DFT results

Formula; Symmetry; System; Method; Remark; Result; experiment
W₄TiSi₃; I4/mcm; (100) facet; r2SCAN; -; surface formation energy 2.52 J/m^2; -
ordered GeSe₀.₈S₀.₂; Cm; -; r2SCAN+rVV10; -; calculated minimum direct band gap 0.54 eV; -
Cr₂YAs₃; Cmcm; -; r2SCAN+rVV10; -; V/N 18.5 Å^3/atom; -
CrSI; Pmmn; -; r2SCAN+rVV10; the magnetic order is undecided; "largest atomic magnetic moment 2.80 μB; saturation magnetisation μ_0M_s 0.46 T; ferromagnetic stabilization energy relative to the lowest competing magnetic order 0.0 meV per magnetic atom"; -
Ni₂NbTi; Pm; -; r2SCAN; -; formation energy per atom -0.31 eV per atom; -
MoNi3As3; Pmm2; -; r2SCAN+rVV10; -; net magnetization 0.00 μ_B/atom; -
CoCeB₄; Pbam; -; r2SCAN; -; "theoretical density 6.71 g cm⁻³; energy relative to competing phases 70 meV per atom; cohesive energy 6.10 eV per atom; total DOS at the Fermi energy 0.22 per eV per atom"; -
Fe₇Nb₄Zr₂; R-3m; (10-14) facet; r2SCAN; -; surface formation energy 2.55 J/m^2; -
Nd2Tb4O8(O2); C2/m; -; r2SCAN; 4f levels left out; calculated band gap 4.09 eV; -
Zr2AuIn2; P42/mmc; -; r2SCAN; -; V/N 22.6 Å^3/atom; -
MnCoS₂; R3m; -; HSE06; -; calculated minimum direct band gap 2.67 eV; -
GaB; P-1; -; r2SCAN; -; formation energy per atom 0.08 eV per atom; -
Sc4MgSi2; Cmcm; -; r2SCAN; -; "theoretical density 2.90 g cm⁻³; energy relative to competing phases 68 meV per atom; cohesive energy 4.44 eV per atom; total DOS at the Fermi energy 0.67 per eV per atom"; -
ScSb₃S₆; Pnma; -; r2SCAN+rVV10; -; net magnetization 0.00 μ_B/atom; -
Sn₂Cu₃O₅; P4/nmm; -; r2SCAN+rVV10; -; "largest atomic magnetic moment 0.63 μB; saturation magnetisation μ_0M_s 0.00 T; ferromagnetic stabilization energy relative to the lowest competing magnetic order -43 meV per magnetic atom"; -
Al₅V₂C₅; P6₃/mmc; -; r2SCAN; -; "largest atomic magnetic moment 1.72 μB; saturation magnetisation μ_0M_s 0.00 T; absolute DOS spin polarization at EF 0.00 %; ferromagnetic stabilization energy relative to the lowest competing magnetic order -180 meV per magnetic atom"; -
NiCrO₄ (nickel chromate); Cmcm; -; r2SCAN+U; -; calculated minimum direct band gap 2.22 eV; -
ScPt2Al4; R-3m; -; r2SCAN; -; "theoretical density 7.90 g cm⁻³; energy relative to competing phases 17 meV per atom; cohesive energy 5.27 eV per atom; total DOS at the Fermi energy 0.20 per eV per atom"; -
CdIrTh₂; Cmcm; -; r2SCAN; -; net magnetization 0.00 μ_B/atom; -
OsKCs₂O₆; Pmm2; nonmagnetic calculation; r2SCAN; -; "theoretical density 5.26 g cm⁻³; cohesive energy 4.16 eV per atom"; -
Sn₂NI; C2/c; -; HSE06; -; calculated minimum direct band gap 1.71 eV; -
Ti₂ZnGeS₆; Imma; -; r2SCAN+rVV10; -; "theoretical density 3.67 g cm⁻³; energy relative to competing phases 37 meV per atom; cohesive energy 4.53 eV per atom"; -
infinite-layer NiNdO₂; -; -; PBEsol; -; V/N 12.2 Å^3/atom; volume 12.61 Å³/atom (diffraction)
SnRuFeMn; I-4m2; -; r2SCAN; -; "largest atomic magnetic moment 3.72 μB; saturation magnetisation μ_0M_s 0.00 T; absolute DOS spin polarization at EF 0.00 %; ferromagnetic stabilization energy relative to the lowest competing magnetic order -73 meV per magnetic atom"; -
NbNi2P2; P-3m1; -; r2SCAN+rVV10; -; calculated band gap 0.00 eV; -
K₃SiTe₃; C2/m; -; r2SCAN; -; V/N 37.8 Å^3/atom; volume 37.13 Å³/atom (diffraction)
TiAlScO₅; P2₁/c; -; r2SCAN; -; formation energy per atom -3.43 eV per atom; -
V2WO7; P21/c; -; r2SCAN+U+rVV10; -; calculated band gap 1.08 eV; -
wurtzite-stannite copper cadmium germanium sulfide; -; light: lamp, lifetime: 1, gap: HSE06, bands: semilocal; HSE06, with r2SCAN's spin-orbit correction; -; calculated bandgap of the PV cell absorber 1.67 eV; band gap 2.05 eV (orthorhombic)
LiSi₂N₃; Cc; (13-3) facet; r2SCAN; -; surface formation energy 2.28 J/m^2; -
CuFeO₂ (cuprous ferrite); Pna2₁; -; HSE06; -; calculated band gap 1.87 eV; CuFeO2 (R-3m): band gap 1.15 eV (optical)
eskolaite (chromia); -; transition: Néel; HSE06 fit to orders, Monte Carlo; -; Néel temperature TN from a fit to HSE06 energies of magnetic orderings 199 K; Néel temperature 310 K (corundum)